First-principles data

DFT (r2SCAN) gives scheelite-type LuVO$_{4}$ [I4$_{1}$/a] (-2.4% (110) biaxial strain) a static dielectric constant of 16.4.

DFT (r2SCAN) predicts that Sc2InAlN4 [P4mm] has an electron effective mass of 0.31 mₑ.

In the lab, unstrained NbN (P63/mmc) shows a volume of 10.55 Å³/atom (diffraction). DFT (LDA) predicts that δ′-NbN [P6$_{3}$/mmc] (under uniaxial strain of +0.8% in the [0001] direction) has an average volume per atom of 10.3 Å³ per atom.

vdW-DF-cx gives AlBAsSb [Pmm2] (+1% (001) biaxial strain) a density of states N(E) averaged over approximately E$_{F}$ ± 0.2 eV of 0.050 states/eV per atom.